Formula; Symmetry; Case; Theory; Remark; Result; observed
Cs₂Ag₂TiS₄; C222; -; PET-MAD-S 1.6 (machine-learned potential); -; bulk modulus B 25 GPa; -
Mg₂CdZnO₄; R-3m; +3% uniaxial strain parallel to [0001]; DFT-PBEsol; -; mean strain normal to the load axis -0.725 %; -
In₂Al₃As₃P₂; R3m; (0001)-plane biaxial strain: -0.5%; DFT (r2SCAN); -; static k value 11.1; -
MnNiCu₂; I4/mmm; -; vdW-DF-cx; -; net magnetization 1.03 μB/atom; -
Ga₃AlN₄; P-43m; +1.6% uniaxial strain parallel to [001]; DD-RSH-CAM; -; calculated Eg (direct) 4.013 eV; Ga3AlN4 (alloy, P63mc): band gap = 3.95 eV (film, 106 nm, 300 K, spectroscopic ellipsometry)
Mg₂NiAg; Fm-3m; -; EAM (force field); -; lowest zone-center optical phonon frequency (negative if imaginary) 117.6 cm-1; -
Sn3Pb2Si3; Amm2; at 3 GPa; DFT (LDA); -; lowest zone-center optical phonon frequency (negative if imaginary) 20.12 cm-1; -
AuNO₂F₆; P2/m; external pressure of 0.5 GPa; HSE06+D3(BJ); without LO-TO splitting; highest optical phonon frequency at Γ 2522 cm-1; -